Computed values

compound  symmetry  system  functional  remark  result  observed
tetragonal CuBS2  I-42d  neutral Cu vacancy, 32 atoms per supercell, pure elements as reference  GGA-PBE  doubtful: it includes the strain energy of another functional's geometry  formation enthalpy 0.30 eV  -
marcasite-type RuSb2  Pnnm  (010) surface, 13.3 Å film  LAK  -  conduction band minimum below the vacuum level 4.67 eV  -
scheelite-type YAsO4(001) surface  -  film thickness 8.4 Å  vdW-DF  doubtful: it includes the strain energy of another functional's geometry  specific surface energy 0.86 J/m2  -
Si3As2P  -  2D sheet  GGA-PBEsol  -  enthalpy of mixing from the two-dimensional end members SiP and SiAs of the same structure type 5.419 meV per atom  -
tetragonal RuCuAl2(110) surface  P4/mmm  film thickness 10.7 Å  PBEsol+SOC  doubtful  DOS(EF) 0.361 states/eV per atom  -
PtSSe  C2/m  -  PBE+D3(BJ)  -  lattice parameter a 11.53 Å; b 3.669 Å; lattice constant c 6.349 Å; β (conventional cell) 122.8 degrees  -
orthorhombic CdSb  Pbca  Al-on-Cd substitution, 12.5% Al substitution  mBJ  -  calculated largest energy gap near the Fermi level 0.368 eV; calculated energy separation between the highest filled and lowest empty states 0.000 eV  undoped CdSb (Pbca): band gap = 0.45 eV (298 K)
In  I4/mmm  (110) surface, 13.5 Å film  LDA (VWN)+SOC  -  calculated Eg 0.00 eV  bulk In (I4/mmm): band gap = 0 eV (a metal, no gap)
tetragonal NaLaHf2O6  I-42m  -  MACE-MPA-0 (machine-learned potential)  -  maximum phonon frequency at Γ (simulation cell) 780.5 cm-1  -
monoclinic ordered MgIn2Sb0.75As0.25  Cm  -  PET-OMat-S (machine-learned potential)  -  maximum phonon frequency at Γ (simulation cell) 252.3 cm-1  -
monoclinic Ge2Sb2Te5(010) surface  Cm  film thickness 12.0 Å  GGA-PBEsol  -  calculated smallest valence-to-conduction band gap at the same k-point 0.414 eV  bulk Ge2Sb2Te5 (alloy, P-3m1): optical gap = 0.5 eV (optical absorption edge)
β-Sn3N4(0001) surface  -  film thickness 6.9 Å  GGA-PBEsol  -  calculated Eg 0.21 eV  bulk Sn3N4 (γ, spinel, Fd-3m): band gap = 1.55 eV
trigonal In3GaN3As(11-20) surface  P3m1  film thickness 7.1 Å  HSE06  -  calculated Eg 0.21 eV  -
orthorhombic InGaAlSb3(100) surface  Imm2  film thickness 4.4 Å  PBE+D3  -  ionization energy 4.68 eV  -
monoclinic SnGe2N4(010) surface  P21/m  film thickness 6.4 Å  HSE06@PBE  -  conduction band minimum below the vacuum level 5.10 eV  -
trigonal SrGeMoO6  P312  -  GGA-PBE  -  c13 49.52 GPa; c33 106.9 GPa; c44 34.07 GPa; VRH Poisson's ratio 0.322; longitudinal sound velocity vl (polycrystalline) 5.610 km s⁻¹; polycrystalline transverse sound velocity 2.872 km s⁻¹  -
monoclinic NiCu2Al3  P2/m  neutral Al vacancy (next to 6 Cu and 2 Ni), 24 atoms per supercell, pure elements as reference  r²SCAN  -  formation enthalpy 1.21 eV  -
tetragonal TlInSe2(101) surface  I4/mcm  film thickness 5.2 Å  GGA-PBEsol  -  mean nearest-neighbour distance 2.751 Å; distance between the top and bottom atomic planes of the slab 4.188 Å; minimum interatomic distance 2.598 Å  -
rhombohedral ScAl3O6  R3  -  GGA-PBE  -  calculated largest energy gap near the Fermi level 5.193 eV; calculated energy separation between the highest filled and lowest empty states 5.193 eV  -
kochkarite (PbBi4Te7)  -  -  PBE+D3(BJ)  -  lattice parameter a 4.416 Å; lattice constant c 23.87 Å  a = 4.42 Å (GeSb4Te7 type, trigonal)
orthorhombic Mg5ZnO6(010) surface  Cmmm  film thickness 12.7 Å  r²SCAN  -  mean nearest-neighbour distance 2.092 Å; distance between the top and bottom atomic planes of the slab 10.69 Å; minimum interatomic distance 2.081 Å  -
BC8 Ge(110) surface  -  4.9 Å film with H-terminated surfaces  BLYP  -  calculated Eg 1.38 eV  -
SnSi7Ge8  I-4m2  neutral Ge-on-Si antisite (site 1 of 2), 32-atom cell, from the pure elements  r²SCAN  -  formation enthalpy -0.02 eV  -
LaYO3  P-3m1  (11-20) surface, 5.6 Å film  r²SCAN  doubtful: the cell's symmetry or starting geometry may have kept it from a lower structure  conduction band minimum below the vacuum level 1.12 eV  -
tetragonal ordered HfSn0.5Si0.5O4  I-4m2  Ga-on-Si substitution, on 1 of 4 sublattice sites  GGA-PBEsol  -  net spin magnetization integrated over the cell 0.939 μB; largest local spin magnetic moment μ_spin 0.101 μB  -
monoclinic ordered Hf0.5Zr0.5Se1.5Te0.5  Pm  In-on-Zr substitution, on 1 of 4 sublattice sites  optB88-vdW  doubtful  density of states N(E) averaged over approximately EF ± 0.4 eV 0.191 states/eV per atom  -
rhombohedral TiNbCN  R3m  Zr-on-Ti substitution, on 1 of 7 sublattice sites  r²SCAN  doubtful: it includes the strain energy of another functional's geometry  substitution energy E_sub 0.21 eV  -
rhombohedral CdNiO2  R-3m  neutral Ni vacancy, periodic cell with 28 atoms  GGA-PBEsol  -  density of states N(E) averaged over approximately EF ± 0.4 eV 0.352 states/eV per atom; net spin magnetization integrated over the cell 9.996 μB; largest local spin magnetic moment μ_spin 1.247 μB  -
layered alpha-LiAlO2(11-20) surface  -  film thickness 8.4 Å  PBE0@PBE  -  ionization energy 7.53 eV  -
Ca2CrReO6  Fm-3m  -  GGA-PBE  doubtful  total magnetic moment per atom 0.10 μB per atom  -
orthorhombic In3P2As  Imm2  -  GGA-PBEsol  -  V/N 26.3 Å^3/atom  -
MnP-type NiGe(001) surface  -  film thickness 8.6 Å  GGA-PBEsol  -  mean nearest-neighbour distance 2.331 Å; distance between the top and bottom atomic planes of the slab 7.507 Å; minimum interatomic distance 2.319 Å  -